Computed values

CdHg<sub>2</sub>S<sub>3</sub>(100) slab (space group Imm2), slab thickness = 12.4 Å
functional: HSE
calculated lowest direct band-gap energy E<sub>dir</sub>: 1.559 eV

HC<sub>2</sub>N<sub>3</sub>(110) slab (space group Cmc2<sub>1</sub>), slab thickness = 7.7 Å
functional: HSE
calculated lowest direct band-gap energy E<sub>dir</sub>: 4.799 eV

delafossite copper aluminum oxide(11-20) slab (space group R-3m), slab thickness = 8.5 Å
functional: HSE
calculated lowest direct band-gap energy E<sub>dir</sub>: 3.059 eV

MgO<sub>2</sub> (magnesium peroxide) (space group Pa-3), (110) slab, slab thickness = 6.8 Å
functional: HISS
calculated lowest direct band-gap energy E<sub>dir</sub>: 5.186 eV
experiment: MgO2 (Pa-3): optical gap = 4.41 eV (nanostructure, UV-Vis absorption)

Ag2CdI4 (space group I-42m), (101) surface, 11.3 Å film
functional: HSE
calculated lowest direct band-gap energy E<sub>dir</sub>: 3.309 eV

MgB<sub>2</sub>S<sub>4</sub> (space group I4/m)
functional: HSE
calculated lowest direct band-gap energy E<sub>dir</sub>: 3.314 eV
hole effective mass (harmonic mean over directions): 0.637 m_0

ScCuSSe(110) slab (space group C2/m), slab thickness = 10.7 Å
functional: HSE
calculated lowest direct band-gap energy E<sub>dir</sub>: 2.368 eV

SrTa<sub>2</sub>O<sub>6</sub> (strontium metatantalate) (space group P-31m), (10-11) slab, slab thickness = 10.4 Å
functional: r²SCAN
calculated lowest direct band-gap energy E<sub>dir</sub>: 4.924 eV
experiment: bulk SrTa2O6 (orthorhombic, Pnma): band gap = 4.4 eV

CdAl4As4Se (space group R3m)
functional: N12-SX
calculated lowest direct band-gap energy E<sub>dir</sub>: 2.540 eV
hole effective mass (harmonic mean over directions): 0.322 m_0

GaB2P3 (space group Imm2), (100) surface, 5.1 Å film
functional: HSE
calculated lowest direct band-gap energy E<sub>dir</sub>: 0.873 eV

Ag<sub>2</sub>HgSiSeTe<sub>3</sub> (space group Cm)
functional: r²SCAN
calculated lowest direct band-gap energy E<sub>dir</sub>: 0.475 eV

GeTe (space group P4/m), (001) surface, 9.9 Å film
functional: HSE
calculated lowest direct band-gap energy E<sub>dir</sub>: 1.259 eV

ordered In<sub>0.5</sub>Ga<sub>0.5</sub>Sb(110) slab (space group Pmc2<sub>1</sub>), slab thickness = 3.9 Å
functional: DFT-LDA
calculated lowest direct band-gap energy E<sub>dir</sub>: 1.434 eV
experiment: bulk In0.5Ga0.5Sb (alloy, F-43m): band gap = 0.43 eV

SnPt<sub>2</sub>Se<sub>6</sub> (space group P-31m), atomically thin sheet, 2 monolayers
functional: HSEsol
calculated lowest direct band-gap energy E<sub>dir</sub>: 1.936 eV

YNbN<sub>2</sub>O(010) slab (space group Pmc2<sub>1</sub>), slab thickness = 18.5 Å
functional: HISS
calculated lowest direct band-gap energy E<sub>dir</sub>: 3.764 eV

SrHOBr (space group P6<sub>3</sub>mc)
functional: HISS
calculated lowest direct band-gap energy E<sub>dir</sub>: 6.307 eV

Pb<sub>2</sub>CdI<sub>6</sub> (space group P-31m)
functional: DFT-LDA
calculated lowest direct band-gap energy E<sub>dir</sub>: 2.367 eV

MgCu2SiSe3Te (space group Cm)
functional: r²SCAN
calculated lowest direct band-gap energy E<sub>dir</sub>: 1.122 eV

Ca3W2N6 (space group I4/mmm), (101) surface, 7.6 Å film
functional: HISS+SOC
calculated lowest direct band-gap energy E<sub>dir</sub>: 2.047 eV

Pb2CdSnSe4 (space group R3m), (11-20) surface, 8.4 Å film
functional: GGA-PBEsol
calculated lowest direct band-gap energy E<sub>dir</sub>: 0.975 eV

TlI<sub>3</sub> (thallium triiodide) (space group Pnma)
functional: HSE
calculated lowest direct band-gap energy E<sub>dir</sub>: 2.648 eV

HgGa4P4Se (space group R3m)
functional: TM
calculated lowest direct band-gap energy E<sub>dir</sub>: 0.997 eV

InGa<sub>5</sub>Te<sub>4</sub>S<sub>2</sub> (space group Cm), atomically thin sheet, 3 monolayers
functional: HSE06+D3(BJ)
calculated lowest direct band-gap energy E<sub>dir</sub>: 1.770 eV
hole effective mass (harmonic mean over directions): 3.822 m_0

Cs2RbScF6 (space group Fm-3m), (110) surface, 6.6 Å film
functional: HISS+SOC
calculated lowest direct band-gap energy E<sub>dir</sub>: 7.983 eV